Simulation summary

Compound; Symmetry; Case; Method; Result; expt.
zinc silicon nitride; R3m; pressurized to 10 GPa; HSE06+D3(BJ); calculated Eg (direct) 2.350 eV; -
double perovskite Ba2ScTaO6; Fm-3m; -; RS-DDH; calculated Eg (direct) 5.212 eV; band gap 4.66 eV (powder, diffuse reflectance)
InN; F-43m; +1% uniaxial strain along [110]; HSE06; calculated Eg (direct) 0.437 eV; unstrained InN (zincblende, F-43m): band gap 0.61 eV (direct)
Pb3S3Se2Sn2; R3m; pressurized to 1 GPa; r2SCAN; calculated Eg (direct) 0.146 eV; -
PtS2Se2Sn; P-3m1; biaxially strained by -2% in the (0001) plane; LDA; calculated Eg (direct) 1.344 eV; -
rubidium hexafluorotantalate; Fm-3m; -; SG4; calculated Eg (direct) 6.560 eV; -
ordered CdSe0.6Te0.4; Imm2; biaxially strained by -0.8% in the (010) plane; HSE06; "calculated Eg (direct) 1.292 eV; strain-induced change in total energy 0.925 meV per atom; avg. in-plane stress (+ = tension) -0.589 GPa"; CdSe0.6Te0.4 (hexagonal, P63mc): band gap 1.55 eV (film, optical absorption)
boron monoselenide; Fmm2; -; HSE06; calculated Eg (direct) 4.019 eV; -